{"formula": "tetragonal La2InTe", "sg": "P4/mmm", "xc": "DFT (r2SCAN)", "remark": "the magnetic order is undecided", "maximum local magnetic moment [μB]": 0.22, "μ_0M [T]": 0.00, "unsigned degree of spin polarisation at E_F [%]": 0.00, "E(lowest non-FM order) − E(FM) [meV per magnetic atom]": -6}
{"formula": "triclinic Ba2Ti11O24", "sg": "P1", "xc": "hybrid DFT (HSE06)", "atomic volume [Å³/atom]": 12.1}
{"formula": "tetragonal CdIn2SnAs4(211) surface", "sg": "I-42m", "xc": "RPBE", "surface energy [J/m²]": 0.41}
{"formula": "orthorhombic MoTc2B(112) surface", "sg": "Cmcm", "xc": "DFT (r2SCAN)", "surface energy [J/m²]": 3.18}
{"formula": "trigonal Bi2Mg4O9", "sg": "P-3c1", "xc": "PBE0", "E_g^PBE0 [eV]": 3.56}
{"formula": "rhombohedral InGa(BO3)2", "sg": "R-3", "xc": "DFT (r2SCAN)", "atomic volume [Å³/atom]": 9.5}
{"formula": "rhombohedral Co7Pt6", "sg": "R-3m", "xc": "DFT (r2SCAN)", "maximum local magnetic moment [μB]": 2.15, "μ_0M [T]": 1.11, "unsigned degree of spin polarisation at E_F [%]": 69, "E(lowest non-FM order) − E(FM) [meV per magnetic atom]": 39}
{"formula": "NbCoSn half-Heusler", "xc": "hybrid DFT (HSE06)", "calculated E_g^dir [eV]": 1.69, "calculated band-gap energy (incl. SOC) [eV]": 1.42}
{"formula": "orthorhombic TiMoB2(111) surface", "sg": "Amm2", "case": "slab: large", "xc": "RPBE", "C adsorption energy (RPBE) [eV]": 0.71, "O adsorption energy (RPBE) [eV]": -1.54, "RPBE adsorption energy of C relative to that of O [eV]": 2.25}
{"formula": "orthorhombic NaLaAgSi3", "sg": "Fmmm", "xc": "DFT (r2SCAN)", "calculated density [g/cm^3]": 4.39, "E_hull (compound itself excluded from the hull) [meV atom⁻¹]": -5, "atomization energy per atom [eV/atom]": 4.06, "electronic density of states at the Fermi level N(E_F) [per eV per atom]": 0.12}
{"formula": "monoclinic HgZr(AsO4)2", "sg": "C2/m", "xc": "r²SCAN+rVV10", "elongation ratio of the Wulff shape": 1.08, "Wulff shape flatness": 1.71, "Wulff area ratio A_{hkl}/A_total for the dominant form [%]": 28, "⟨γ⟩_Wulff [J/m²]": 0.75, "energy of formation for a particle 5 nanometres in size [eV/atom]": -1.734, "equilibrium morphology sphericity": 0.87}
{"formula": "Sr2La8Si5CO26", "sg": "P1", "xc": "DFT (r2SCAN)", "formation enthalpy [eV/atom]": -3.43}
{"formula": "monoclinic NbTe3(001) surface", "sg": "P2_1/m", "xc": "rev-vdW-DF2", "vacuum work function [eV]": 4.55}
{"formula": "rhombohedral Pr3HoO6", "sg": "R-3", "xc": "DFT (r2SCAN)", "calculated density [g/cm^3]": 6.70, "E_hull (compound itself excluded from the hull) [meV atom⁻¹]": -5}
{"formula": "monoclinic Cs4ZnO3", "sg": "P2_1/c", "xc": "hybrid DFT (HSE06)", "calculated E_g^dir [eV]": 3.17}
{"formula": "BaUO3", "sg": "Pnma", "experiment": "BaUO3 (perovskite type): density 8.324 g/cm³ (X-ray cell volume)", "xc": "DFT (r2SCAN)", "calculated density [g/cm^3]": 8.15, "E_hull (compound itself excluded from the hull) [meV atom⁻¹]": -31, "atomization energy per atom [eV/atom]": 6.62}
{"formula": "Pd5InAl2", "sg": "I4/mmm", "case": "(101) surface", "xc": "DFT (r2SCAN)", "surface energy [J/m²]": 1.53}
{"formula": "orthorhombic BaNb2O6", "sg": "Pmma", "experiment": "BaNb2O6 (phase not stated): density 5.44 g/cm³; BaNb2O6 (C2221): band gap 3.77 eV (powder, diffuse reflectance)", "xc": "hybrid DFT (HSE06)", "calculated E_g^dir [eV]": 3.95, "calculated density [g/cm^3]": 5.53, "E_hull (compound itself excluded from the hull) [meV atom⁻¹]": 35}
{"formula": "tetragonal Fe6CoSi(100) surface", "sg": "P4/mmm", "xc": "DFT (r2SCAN)", "r2SCAN-calculated hydrogen adsorption energy ΔE_H [eV]": -0.82, "r2SCAN-calculated nitrogen adsorption energy ΔE_N [eV]": -1.19, "r2SCAN-calculated ΔΔE_ads(H − N) [eV]": 0.37}
{"formula": "La2TlN", "sg": "Cmcm", "case": "(131) surface", "xc": "DFT (r2SCAN)", "surface energy [J/m²]": 0.82}
{"formula": "orthorhombic Cu4Te3Se(001) surface", "sg": "Pmm2", "xc": "DFT (r2SCAN)", "surface energy [J/m²]": 0.05}
{"formula": "tetragonal Mn5Co3", "sg": "P4/mmm", "xc": "DFT (r2SCAN)", "K_0 [GPa]": 137}
{"formula": "triclinic Ta7Nb8PtC16(01-3) surface", "sg": "P-1", "xc": "DFT (r2SCAN)", "vacuum work function [eV]": 3.87}
{"formula": "tetragonal Fe2BeSi(312) surface", "sg": "I4/mmm", "xc": "DFT (r2SCAN)", "vacuum work function [eV]": 4.42}